DFT results

DFT (PBEsol) run on L11 NiCu finished: a-axis lattice constant = 2.474 Å, lattice parameter c = 12.20 Å, crystallographic density Dx = 9.419 g/cc, mean nearest-neighbour distance = 2.474 Å, shortest interatomic distance d_min = 2.474 Å
PBE+D3(BJ) run on SbSI (Pnma), Bi substituting for Sb, 1 in 8 finished: a-axis lattice constant = 8.428 Å, unit-cell parameter b = 4.067 Å, lattice parameter c = 10.14 Å, average nearest-neighbor distance at the 3-coordinate dopant site = 2.741 Å, relative change in volume per atom = 0.468 %
DFT (r2SCAN) run on Pb3SSe2 (Immm) finished: a-axis lattice constant = 4.318 Å, unit-cell parameter b = 6.117 Å, lattice parameter c = 12.96 Å, crystallographic density Dx = 7.870 g/cc, mean nearest-neighbour distance = 3.029 Å, shortest interatomic distance d_min = 2.998 Å
DFT (PBEsol) run on β-silicon nitride, Ga dopant on a Si site (Ga_Si), 8.33% Ga finished: a-axis lattice constant = 7.682 Å, lattice parameter c = 2.929 Å, average nearest-neighbor distance at the 4-coordinate dopant site = 1.871 Å, relative change in volume per atom = 2.194 %
DFT (PBEsol) run on CaMg2Bi2 (P-3m1) finished: a-axis lattice constant = 4.735 Å, lattice parameter c = 7.592 Å, crystallographic density Dx = 5.707 g/cc, mean nearest-neighbour distance = 2.988 Å, shortest interatomic distance d_min = 2.916 Å [observed: a = 4.733, c = 7.678 Å (CaAl2Si2 type, trigonal, 300 K, neutron powder diffraction), density = 5.8 g/cm³ (Al2CaSi2 type, direct density measurement)]
DFT (PBEsol) run on BaPS3 (P2_1/c), Ge dopant on a P site (Ge_P), 12.5% Ge finished: a-axis lattice constant = 6.664 Å, unit-cell parameter b = 7.699 Å, lattice parameter c = 11.81 Å, average nearest-neighbor distance at the 4-coordinate dopant site = 2.251 Å, relative change in volume per atom = 0.944 %
DFT (PBE) run on α-cristobalite-like CO2 (P41212) finished: a-axis lattice constant = 4.070 Å, lattice parameter c = 5.642 Å, crystallographic density Dx = 3.127 g/cc, mean nearest-neighbour distance = 1.377 Å, shortest interatomic distance d_min = 1.377 Å [observed: CO2 (solid, Pa-3): density = 1.56 g/cm³ (solid)]
DFT (PBE) run on Fe4Ni (C2/m) finished: a-axis lattice constant = 11.75 Å, unit-cell parameter b = 4.033 Å, lattice parameter c = 2.468 Å, crystallographic density Dx = 8.085 g/cc, mean nearest-neighbour distance = 2.455 Å, lattice angle β of the conventional cell = 97.85 deg
DFT (PBE) run on diniobium carbide (P-3m1) finished: a-axis lattice constant = 3.132 Å, lattice parameter c = 4.980 Å, crystallographic density Dx = 7.766 g/cc, mean nearest-neighbour distance = 2.194 Å, shortest interatomic distance d_min = 2.194 Å [observed: a = 3.122, c = 4.964 Å (Mo2C type), density = 7.85 g/cm³ (Mo2C type, x-ray)]
DFT (PBE) run on InAlS3 (R-3), Zn dopant on an Al site (Zn_Al), 1 in 6 finished: a-axis lattice constant = 6.353 Å, lattice parameter c = 17.36 Å, average nearest-neighbor distance at the 6-coordinate dopant site = 2.512 Å, relative change in volume per atom = 0.668 %
DFT (PBEsol) run on Ga2AlP2As (Imm2) finished: a-axis lattice constant = 3.903 Å, unit-cell parameter b = 3.904 Å, lattice parameter c = 16.56 Å
DFT (PBEsol) run on Ga4As3Sb (Cm) finished: a-axis lattice constant = 15.21 Å, unit-cell parameter b = 4.090 Å, lattice parameter c = 7.075 Å, crystallographic density Dx = 5.327 g/cc, mean nearest-neighbour distance = 2.487 Å, lattice angle β of the conventional cell = 117.7 deg
DFT (PBEsol) run on RhNi2Al3 (C2/m) finished: a-axis lattice constant = 8.335 Å, unit-cell parameter b = 5.692 Å, lattice parameter c = 6.513 Å, crystallographic density Dx = 6.779 g/cc, mean nearest-neighbour distance = 2.495 Å, lattice angle β of the conventional cell = 107.2 deg
DFT (PBE) run on antimony sulfide, two-dimensional crystal finished: a-axis lattice constant = 3.861 Å, unit-cell parameter b = 11.04 Å, mean nearest-neighbour distance = 2.520 Å, geometric thickness (center to center of the outermost atoms) = 4.985 Å, mean nearest-neighbor distance dNN(S) = 2.532 Å
rVV10 run on graphite (carbon) (P6_3/mmc), substitutional O (O_C) (site 1 of 2), under +3% of biaxial strain in the (0001) plane, 1 in 48 finished: a-axis lattice constant = 2.544 Å, lattice parameter c = 6.730 Å
DFT (PBE) run on CaBe2Ge2 (P4/nmm) finished: a-axis lattice constant = 4.034 Å, lattice parameter c = 9.862 Å [observed: a = 4.02, c = 9.92 Å (diffraction)]
DFT (PBE) run on AgAl3 (P4/mmm), Si dopant on an Al site (Si_Al) (next to 4 Ag and 8 Al), under -1% of biaxial strain in the (001) plane, 16.7% Si finished: a-axis lattice constant = 2.860 Å, lattice parameter c = 8.067 Å, average nearest-neighbor distance at the 12-coordinate dopant site = 2.861 Å, relative change in volume per atom = 0.220 %
DFT (PBE) run on YSc2InN4 (I-4m2), Zn dopant on an In site (Zn_In), 1 in 4 finished: a-axis lattice constant = 4.655 Å, lattice parameter c = 9.343 Å, average nearest-neighbor distance at the 6-coordinate dopant site = 2.368 Å, relative change in volume per atom = -0.926 %
DFT (PBE) run on InAlPSb (P3m1), Si dopant on a P site (Si_P), 1 in 9 finished: a-axis lattice constant = 4.227 Å, lattice parameter c = 7.204 Å, average nearest-neighbor distance at the 4-coordinate dopant site = 2.532 Å, relative change in volume per atom = -0.276 %
DFT (PBE) run on rock-salt zirconium nitride (Fm-3m) finished: a-axis lattice constant = 4.595 Å, crystallographic density Dx = 7.206 g/cc, mean nearest-neighbour distance = 2.297 Å, average distance from N to its 6 nearest neighbors = 2.297 Å [observed: a = 4.61 Å (rock salt), density = 7.09 g/cm³ (fcc)]
DFT (PBEsol) run on ordered Ta0.375Nb0.625N (P3m1), O dopant on a N site (O_N) (site 1 of 8), 12.5% O finished: a-axis lattice constant = 2.926 Å, lattice parameter c = 23.07 Å, average nearest-neighbor distance at the 6-coordinate dopant site = 2.272 Å, relative change in volume per atom = 0.436 %
DFT (PBE) run on GaAlN2 (C222), Hg substituting for Al, under -0.5% of biaxial strain in the (110) plane ({100} on the underlying cubic axes), 1 in 8 finished: a-axis lattice constant = 4.458 Å, unit-cell parameter b = 4.609 Å, lattice parameter c = 4.440 Å, average nearest-neighbor distance at the 4-coordinate dopant site = 2.226 Å, relative change in volume per atom = 2.363 %
DFT (PBEsol) run on Hf4AuZn (C2/m) finished: a-axis lattice constant = 11.80 Å, unit-cell parameter b = 3.214 Å, lattice parameter c = 6.387 Å, crystallographic density Dx = 13.91 g/cc, mean nearest-neighbour distance = 2.899 Å, lattice angle β of the conventional cell = 105.7 deg
DFT (PBE) run on ordered Cd0.2Zn0.8O (Cm) finished: a-axis lattice constant = 11.10 Å, unit-cell parameter b = 3.329 Å, lattice parameter c = 8.209 Å